{"formula": "HfPtS4", "sg": "P2/m", "case": "-1% biaxial strain in the (100) plane", "xc": "PBE+D3(BJ)", "mean atomic volume [A^3/atom]": 19.6}
{"formula": "ordered Ge0.5SiSn0.5C", "sg": "P3m1, no. 156", "case": "+3.6% (0001) biaxial strain", "xc": "WC", "average DOS within approximately ±0.2 eV of the Fermi level [states/eV per atom]": 0.109}
{"formula": "AlGaInAs3", "sg": "P3m1, no. 156", "xc": "GFN1-xTB (tight binding)", "Hill-averaged shear modulus GH [GPa]": 18.19, "Hill-averaged Young's modulus [GPa]": 49.61, "stiffness matrix element C11 [GPa]": 93.30, "stiffness matrix element C12 [GPa]": 46.17, "stiffness matrix element C13 [GPa]": 42.47, "stiffness matrix element C33 [GPa]": 95.83}
{"formula": "tin diselenide", "case": "atomically thin sheet, in-plane strain: +3%, biaxial", "xc": "DFT-PBEsol", "mean nearest-neighbor separation [Å]": 2.738, "geometric thickness (center to center of the outermost atoms) [Å]": 3.096, "shortest center-to-vertex distance in the Sn coordination polyhedron [Å]": 2.738, "first-shell Sn bond distance (max.) [Å]": 2.738}
{"formula": "disilicon dinitride oxide", "sg": "Cmc2_1, no. 36", "case": "-1% (001) biaxial strain", "xc": "DFT-PBE", "strain energy per atom [meV/atom]": 2.020, "average of the two in-plane principal stresses (tension taken as positive) [GPa]": -2.687}
{"formula": "ordered W0.375Mo0.625N", "sg": "P-3m1, no. 164", "case": "under uniaxial strain of -1% in the [1-100] direction", "xc": "DFT-r2SCAN", "mean atomic volume [A^3/atom]": 10.0}
{"formula": "MoWTaAsP2", "sg": "Cm, no. 8", "xc": "WC", "calculated Eg [eV]": 0.00}
{"formula": "KPb2Br5", "sg": "I4/mcm", "xc": "PET-OMat-S (machine-learned potential)", "Hill-averaged shear modulus GH [GPa]": 7.33, "Hill-averaged Young's modulus [GPa]": 18.60, "stiffness matrix element C11 [GPa]": 28.06, "stiffness matrix element C12 [GPa]": 15.83, "stiffness matrix element C13 [GPa]": 6.10, "stiffness matrix element C33 [GPa]": 16.65}
{"formula": "ordered InSe0.5S0.5", "case": "atomically thin sheet", "xc": "rSCAN", "remark": "doubtful", "E_vac − E_VBM [eV]": 6.55}
{"formula": "ordered In0.5Ga0.5Se", "case": "atomically thin sheet, in-plane strain: +0.75%, biaxial", "xc": "DFT-HSE06", "remark": "doubtful", "conduction band minimum below the vacuum level [eV]": 4.33}
{"formula": "Li8CrO6", "sg": "R-3", "xc": "PET-OMat-S (machine-learned potential)", "mean atomic volume [A^3/atom]": 8.3}
{"formula": "trigonal tellurium", "sg": "P3_221, no. 154", "case": "under uniaxial strain of +0.8% in the [11-20] direction", "expt.": "unstrained Te (hexagonal-rhombohedral, metallic, P3121): density 6.24 g/cm³; unstrained Te (trigonal, P3121): a = 4.457, c = 5.929 Å (300 K)", "xc": "PBE+D3(BJ)", "lattice parameter a [Å]": 4.312, "cell length c [Å]": 5.961, "volumetric mass density [g/cm³]": 6.590, "mean nearest-neighbor separation [Å]": 2.915, "shortest center-to-vertex distance in the Te coordination polyhedron [Å]": 2.915, "first-shell Te bond distance (max.) [Å]": 2.917}
{"formula": "yttrium metaborate", "sg": "Ibam, no. 72", "case": "+2.4% (100) biaxial strain", "xc": "r2SCAN+SOC", "mean atomic volume [A^3/atom]": 10.1}
{"formula": "InGaSb2", "sg": "P3m1", "xc": "PBEsol+D3(BJ)", "remark": "doubtful", "Hill-averaged shear modulus GH [GPa]": 23.50, "Hill-averaged Young's modulus [GPa]": 61.12, "stiffness matrix element C11 [GPa]": 83.54, "stiffness matrix element C12 [GPa]": 39.26, "stiffness matrix element C13 [GPa]": 27.46, "stiffness matrix element C33 [GPa]": 104.3}
{"formula": "α-tin selenide", "sg": "Pnma, no. 62", "case": "under uniaxial strain of +1.5% in the [010] direction", "expt.": "unstrained SnSe (Pnma): band gap 0.9 eV (approximate)", "xc": "PBE0@PBE", "calculated Eg [eV]": 1.76}
{"formula": "platinum disulfide", "sg": "P-3m1, no. 164", "case": "-1.6% (0001) biaxial strain", "xc": "r2SCAN+D3(BJ)-ATM", "remark": "doubtful: it relaxed to a cell whose proportions differ from the given one's by over 8%", "lowest q = 0 optical phonon frequency ν_opt (minus sign if imaginary) [1/cm]": 307.2}
{"formula": "MoReO6", "sg": "P2/m, no. 10", "xc": "PET-OMat-S (machine-learned potential)", "remark": "without LO-TO splitting", "highest phonon wavenumber at q = 0 (without LO–TO splitting) [1/cm]": 918}
{"formula": "h-BN", "sg": "P63/mmc", "case": "-0.8% uniaxial strain along [11-20]", "expt.": "unstrained BN (P63/mmc): volume 9.04 Å³/atom (diffraction)", "xc": "GFN1-xTB (tight binding)", "mean atomic volume [A^3/atom]": 9.1}
{"formula": "magnesium titanate", "sg": "P4mm, no. 99", "expt.": "MgTiO3 (R-3): band gap 3.7 eV (298 K)", "xc": "PBE+D3(BJ)", "calculated lowest direct bandgap [eV]": 3.183}
{"formula": "monoclinic indium germanate", "case": "under 6 GPa", "expt.": "In2Ge2O7 (C2/m): a = 6.647, b = 8.773, c = 4.918 Å (300 K, X-ray diffraction, on the paper's own axes)", "xc": "DFT-r2SCAN", "lattice parameter a [Å]": 6.647, "b-axis lattice constant [Å]": 8.655, "cell length c [Å]": 4.895, "volumetric mass density [g/cm³]": 5.863, "mean nearest-neighbor separation [Å]": 1.803, "shortest center-to-vertex distance in the In coordination polyhedron [Å]": 2.101}
{"formula": "NiPdPt2Si4", "sg": "Pm, no. 6", "xc": "DFT (LDA)", "average DOS within approximately ±0.2 eV of the Fermi level [states/eV per atom]": 0.280}
{"formula": "TaZr3Si2Ge2", "sg": "Pm", "xc": "LAK", "average DOS within approximately ±0.2 eV of the Fermi level [states/eV per atom]": 0.407}
{"formula": "hexagonal lanthanum oxide", "sg": "P-3m1, no. 164", "case": "-4.5% (11-20) biaxial strain", "expt.": "unstrained La2O3 (P-3m1): band gap 6.0 eV (indirect, approximate)", "xc": "GW (G₀W₀@PBE)", "calculated Eg [eV]": 4.85}
{"formula": "tetragonal GeS2", "sg": "I-42d", "xc": "PBE+D3(BJ)", "average electron effective mass [m_e]": 0.72}
{"formula": "Al5Cu3Pt2", "sg": "P4/mmm, no. 123", "xc": "DFT-PBEsol", "remark": "doubtful: it includes the strain energy of another functional's geometry", "formation energy per atom [eV per atom]": -0.49}
{"formula": "ScVH2", "sg": "Pmmm", "case": "on the lattice of ScNbH2", "xc": "DFT (LDA)", "average DOS within approximately ±0.2 eV of the Fermi level [states/eV per atom]": 0.666}
{"formula": "alpha-ferric oxide", "sg": "R-3c, no. 167", "case": "+4.5% (0001) biaxial strain", "expt.": "unstrained Fe2O3 (α, R-3c): ordered moment 4.9 μB (for Fe, 4.2 K)", "xc": "DFT-r2SCAN", "remark": "doubtful: the run may have ended in a false, metastable or unconverged electronic or spin state", "hole effective mass (harmonic mean over directions) [m_e]": 2.193, "largest local magnetic moment (spin contribution) [Bohr magnetons]": 4.030}
{"formula": "AlGa2PAs2", "sg": "I-4m2, no. 119", "xc": "GW (G₀W₀@PBE)", "calculated Eg [eV]": 1.96}
{"formula": "In2CdGeO6", "sg": "P-6m2, no. 187", "case": "under 10 GPa", "xc": "r2SCAN+rVV10", "average DOS within approximately ±0.2 eV of the Fermi level [states/eV per atom]": 0.072}
{"formula": "ZrSe", "sg": "P6_3/mmc, no. 194", "case": "at the lattice parameters of ZrTe", "xc": "DFT-PBEsol", "lowest q = 0 optical phonon frequency ν_opt (minus sign if imaginary) [1/cm]": 115.5}
{"formula": "tin dioxide", "sg": "P3_121, no. 152", "case": "-0.5% (10-10) biaxial strain", "expt.": "unstrained SnO2 (P42/mnm): density 7 g/cm³ (288 to 298 K)", "xc": "DFT-PBE", "cell length c [Å]": 6.352, "volumetric mass density [g/cm³]": 4.543, "mean nearest-neighbor separation [Å]": 1.967, "shortest center-to-vertex distance in the O coordination polyhedron [Å]": 1.967, "first-shell O bond distance (max.) [Å]": 1.976, "strain component in the direction normal to (10-10) [%]": 0.548}
{"formula": "ordered HgSe0.8Te0.2", "sg": "I-4m2, no. 119", "xc": "DFT-PBEsol", "lowest q = 0 optical phonon frequency ν_opt (minus sign if imaginary) [1/cm]": 15.26}